{"compound": "Ca6Si2O", "space_group": "P2_1/c", "system": "substitutional strontium on the calcium site (Sr(Ca)) (site 1 of 3), substitution level 1/24", "method": "LC-ωPBE", "calculated maximum gap around the Fermi energy [eV]": 4.931, "calculated electronic gap between occupied and empty levels [eV]": 4.931}
{"compound": "Ag3AsS4", "space_group": "Pmn21", "system": "Te substituting for S (site 1 of 3), 1 in 16", "method": "GAM", "remark": "doubtful", "calculated maximum gap around the Fermi energy [eV]": 0.860}
{"compound": "PbIn2CaBr6", "space_group": "R3", "system": "neutral bromine antisite on the indium site (Br(In)) (site 2 of 2), 30-atom supercell", "method": "DFT-LDA", "calculated maximum gap around the Fermi energy [eV]": 1.506, "calculated electronic gap between occupied and empty levels [eV]": 0.991}
{"compound": "Hg2CdS3", "space_group": "C2", "system": "substitutional gallium on the mercury site (Ga(Hg)), substitution level 1/8", "method": "rVV10", "calculated maximum gap around the Fermi energy [eV]": 0.709, "calculated electronic gap between occupied and empty levels [eV]": 0.000}
{"compound": "CdMgS2", "space_group": "P-4m2", "method": "HSE06 hybrid DFT", "calculated maximum gap around the Fermi energy [eV]": 3.142, "calculated electronic gap between occupied and empty levels [eV]": 3.142}
{"compound": "InLaSr2Te4", "space_group": "P2/m", "system": "neutral strontium vacancy (V(Sr)) (site 2 of 2), 32-atom supercell", "method": "HSE06 hybrid DFT", "calculated maximum gap around the Fermi energy [eV]": 0.734, "calculated electronic gap between occupied and empty levels [eV]": 0.000}
{"compound": "VLiRb2O4", "space_group": "Cmc2_1", "system": "neutral native rubidium interstitial (Rb(i)), 32-atom supercell", "measured": "undoped VLiRb2O4 (orthorhombic Cmc21): band gap = 3.8 eV (powder, UV-vis-NIR diffuse reflectance)", "method": "MS-PBEl", "calculated maximum gap around the Fermi energy [eV]": 3.424, "calculated electronic gap between occupied and empty levels [eV]": 0.127}
{"compound": "natisite-type TiNa2GeO5", "system": "substitutional antimony on the germanium site (Sb(Ge)), substitution level 1/4", "method": "BEEF-vdW", "calculated maximum gap around the Fermi energy [eV]": 2.098, "calculated electronic gap between occupied and empty levels [eV]": 0.349}
{"compound": "magnesium boron nitride", "space_group": "P4/mmm", "system": "substitutional lutetium on the magnesium site (Lu(Mg)) (4-fold site), substitution level 1/12", "method": "HSE06 hybrid DFT", "calculated maximum gap around the Fermi energy [eV]": 0.718, "calculated electronic gap between occupied and empty levels [eV]": 0.000}
{"compound": "In6SSe8", "space_group": "Cm", "system": "neutral Se vacancy (site 3 of 8), 45-atom cell", "method": "HISS", "remark": "doubtful: the cells may differ in a second way, such as a distortion that only some of them made, so their differences needn't come from the stated change", "calculated maximum gap around the Fermi energy [eV]": 1.297, "calculated electronic gap between occupied and empty levels [eV]": 1.297}
{"compound": "La2Ti2SiO9", "space_group": "C2/m", "system": "Sn substituting for Ti (site 1 of 2), 1 in 4", "method": "r2SCAN meta-GGA", "calculated maximum gap around the Fermi energy [eV]": 3.519, "calculated electronic gap between occupied and empty levels [eV]": 3.519}
{"compound": "Na2KAsI6", "space_group": "R3", "system": "neutral potassium antisite on the sodium site (K(Na)) (site 2 of 2), 40-atom supercell", "method": "vdW-DF-cx", "calculated maximum gap around the Fermi energy [eV]": 2.474, "calculated electronic gap between occupied and empty levels [eV]": 2.474}
{"compound": "CuLaCaSe2Te", "space_group": "Cmcm", "system": "substitutional chlorine on the tellurium site (Cl(Te)), substitution level 1/6", "method": "HSE06 hybrid DFT", "calculated maximum gap around the Fermi energy [eV]": 1.522, "calculated electronic gap between occupied and empty levels [eV]": 0.000}
{"compound": "ringwoodite (magnesium orthosilicate)", "measured": "Mg2SiO4 (forsterite, Pnma): band gap = 8.4 eV (single crystal)", "method": "HISS", "calculated maximum gap around the Fermi energy [eV]": 8.419, "calculated electronic gap between occupied and empty levels [eV]": 8.419}
{"compound": "CaB2GeO6", "space_group": "R-3", "method": "GGA-PBEsol", "calculated maximum gap around the Fermi energy [eV]": 4.678, "calculated electronic gap between occupied and empty levels [eV]": 4.678}
{"compound": "ZnMgSe2", "space_group": "P3m1", "system": "neutral zinc vacancy (V(Zn)) (site 3 of 3), 36-atom supercell", "method": "HSE06+D3(BJ)", "calculated maximum gap around the Fermi energy [eV]": 2.124, "calculated electronic gap between occupied and empty levels [eV]": 0.169, "net μ_spin per cell [Bohr magnetons]": 2, "maximum site-projected spin moment [Bohr magnetons]": 0.353}
{"compound": "CdAg2SiSe4", "space_group": "I-42m", "method": "B3LYP", "calculated maximum gap around the Fermi energy [eV]": 1.658, "calculated electronic gap between occupied and empty levels [eV]": 1.658}
{"compound": "Pb2Mg2S3Se", "space_group": "Pm", "system": "substitutional bromine on the sulfur site (Br(S)) (site 3 of 3), substitution level 1/12", "method": "GGA-PBEsol", "calculated maximum gap around the Fermi energy [eV]": 0.588, "calculated electronic gap between occupied and empty levels [eV]": 0.000}
{"compound": "kesterite-type copper zinc germanium sulfide", "measured": "band gap = 2.25 eV (single crystal, spectroscopic ellipsometry at room temperature)", "method": "r2SCANh", "calculated maximum gap around the Fermi energy [eV]": 1.819, "calculated electronic gap between occupied and empty levels [eV]": 1.819}
{"compound": "K2CsBr3", "space_group": "P-3m1", "system": "neutral cesium antisite on the potassium site (Cs(K)), 24-atom supercell", "method": "GW (G0W0@r2SCAN)", "calculated maximum gap around the Fermi energy [eV]": 6.963, "calculated electronic gap between occupied and empty levels [eV]": 6.963}
{"compound": "CoSO4", "space_group": "Pnma", "system": "neutral O vacancy (1-fold site), 48-atom cell", "method": "HSE06 hybrid DFT", "remark": "not the ground state", "calculated maximum gap around the Fermi energy [eV]": 4.076, "calculated electronic gap between occupied and empty levels [eV]": 4.076, "net μ_spin per cell [Bohr magnetons]": 24, "maximum site-projected spin moment [Bohr magnetons]": 2.699}
{"compound": "Ga3In3Se5Te", "space_group": "P3m1", "system": "neutral indium antisite on the gallium site (In(Ga)) (site 2 of 3), 48-atom supercell", "method": "HSE06+D3(BJ)", "calculated maximum gap around the Fermi energy [eV]": 1.091, "calculated electronic gap between occupied and empty levels [eV]": 1.091}
{"compound": "Bi2SrLi4", "space_group": "R-3m", "method": "HSE06 hybrid DFT", "calculated maximum gap around the Fermi energy [eV]": 0.952, "calculated electronic gap between occupied and empty levels [eV]": 0.952}
{"compound": "Mo2WSe2Te4", "space_group": "P-6m2", "system": "substitutional bismuth on the tellurium site (Bi(Te)) (site 2 of 2), substitution level 1/16", "method": "HISS", "remark": "doubtful: the run may have ended in a false, metastable or unconverged electronic or spin state", "calculated maximum gap around the Fermi energy [eV]": 0.272, "calculated electronic gap between occupied and empty levels [eV]": 0.000, "net μ_spin per cell [Bohr magnetons]": 0.000, "maximum site-projected spin moment [Bohr magnetons]": 0.985}